Calculated properties

r2SCAN+U gives TiTaO$_3$ (No. 1) a ρ of 7.97 g/cm³ and a ΔE vs. competing phases of 75 meV per atom. HSE06 gives CaGeTe$_2$ (No. 6) a computed minimum direct band gap of 1.39 eV. r2SCAN predicts that Mn$_2$CoIr (No. 123) has a V/N of 13 Å³/atom. r2SCAN+rVV10 predicts that PbAuInO$_5$ (No. 156) has a V/N of 13 Å³/atom. revTPSS predicts that FeCo$_2$B (No. 62) has a magnetization M of 1.2 μ_B/atom. the RPA on formation and cohesion (on r2SCAN's orbitals) predicts that ordered MgTe$_{0.25}$Se$_{0.75}$ (No. 160) has an E$_{coh}$ (RPA) of 3.25 eV per atom and a compound formation energy from RPA total energies of -1.40 eV per atom. When BiScO3 (C2) is measured, the volume is 13.73 Å³/atom (diffraction). r2SCAN+U+rVV10 gives BiScO$_3$ (No. 14) (ISPIN = 1) a V/N of 13 Å³/atom. When CuP2O6 (C2/c) is measured, the volume is 11.86 Å³/atom (diffraction). r2SCAN predicts that CuP2O6 (C2/c) has a V/N of 12 Å³/atom. r2SCAN predicts that Cr$_2$NiIn (No. 11) has a ρ of 7.85 g/cm³, a ΔE vs. competing phases of 62 meV per atom, an energy of cohesion of 3.56 eV per atom and a N(E$_F$) of 0.41 per eV per atom. anisotropic Eliashberg theory in r2SCAN predicts that WRu$_3$ (No. 194) has a T$_c$ (anisotropic Eliashberg, r2SCAN) of 9.7 K. r2SCAN predicts that Cs$_4$LiInSn$_3$ (No. 9) has an E$_f$ of -0.4 eV per atom. r2SCAN gives LiAlH$_4$ (No. 13) a shear modulus μ of 32 GPa and a Young modulus of 75 GPa. r2SCAN gives SrHfPtAu$_2$ (No. 15) an E$_f$ of -0.9 eV per atom. r2SCAN gives Mg$_5$B$_2$ (No. 187) a magnetization M of 0.0 μ_B/atom. r2SCAN+rVV10 predicts that Au$_2$(O$_2$)F$_6$ (No. 162) has an E$_f$ of -0.7 eV per atom. r2SCANh predicts that LuNiO2 (P21/m) has an E$_f$ of -2.6 eV per atom. PBEsol+DMFT at 600 K with a fixed double counting predicts that ScTiFe3Si (P63mc) (double counting: fixed, bands: pbesol, kelvin: 600) has a magnetic-ion character at the poorer band edge in DMFT, set to 0 if gapless or if a wide band determines the gap of 0.00 %. r2SCAN gives RaCdO$_2$ (No. 140) a computed band gap of 1.2 eV. r2SCAN predicts that Sr$_3$Al$_5$P (No. 11) has a ρ of 3.09 g/cm³, a ΔE vs. competing phases of 34 meV per atom, an energy of cohesion of 3.48 eV per atom and a N(E$_F$) of 0.23 per eV per atom. the RPA on formation and cohesion (on r2SCAN's orbitals) gives MoCoB (Pnma) an E$_{coh}$ (RPA) of 5.79 eV per atom. PBEsol gives Co$_3$Cu$_5$ (No. 166) an E$_f$ of 0.0 eV per atom. r2SCAN predicts that Zn$_3$ScN$_3$ (No. 194) has an E$_f$ of -0.6 eV per atom. HSE06 predicts that Cu$_4$VO$_4$ (No. 71) has a V/N of 12 Å³/atom. r2SCAN gives Li$_3$MnO$_4$ (No. 31) a shear modulus μ of 35 GPa and a Young modulus of 90 GPa. PBEsol+DMFT at 600 K with a fixed double counting, paramagnetic predicts that YFeB (No. 129) (double counting: fixed, bands: pbesol, kelvin: 600) has a DMFT-calculated electronic gap of the paramagnet of 0.0 eV, a m*/m$_{band}$ (DMFT) of 1.71, a γ$_{DMFT}$ per f.u. of 17.8 mJ/(mol K²), a largest PM-state long-lived site magnetic moment along one axis calculated with DMFT of 0.76 μB and a largest equal-time local moment along one axis in DMFT of 1.89 μB. r2SCAN gives Ti$_3$Nb$_2$Fe$_7$ (No. 164) a ρ of 7.20 g/cm³, a ΔE vs. competing phases of 95 meV per atom, an energy of cohesion of 5.04 eV per atom and a N(E$_F$) of 0.83 per eV per atom. r2SCAN+U gives CuCrTiO4 (P2/m) a maximum on-site magnetic moment of 2.42 μB, a J$_s$ of 0.00 T and a magnetic energy difference ΔE = E$_{other}$ − E$_{FM}$ (lowest-energy other order) of -6 meV per magnetic atom. r2SCAN predicts that Ba2CuNbO6 (I41/amd) has a V/N of 13 Å³/atom. r2SCAN predicts that V$_4$O$_5$ (No. 87) has a maximum on-site magnetic moment of 1.70 μB. r2SCAN+U predicts that ZnFeO$_2$ (No. 38) has a maximum on-site magnetic moment of 3.28 μB, a J$_s$ of 0.00 T and a magnetic energy difference ΔE = E$_{other}$ − E$_{FM}$ (lowest-energy other order) of -88 meV per magnetic atom. r2SCAN predicts that SrCa$_2$O$_3$ (No. 164) has a magnetization M of 0.0 μ_B/atom. r2SCAN predicts that MgNb$_2$N$_4$ (No. 166) has a V/N of 10 Å³/atom.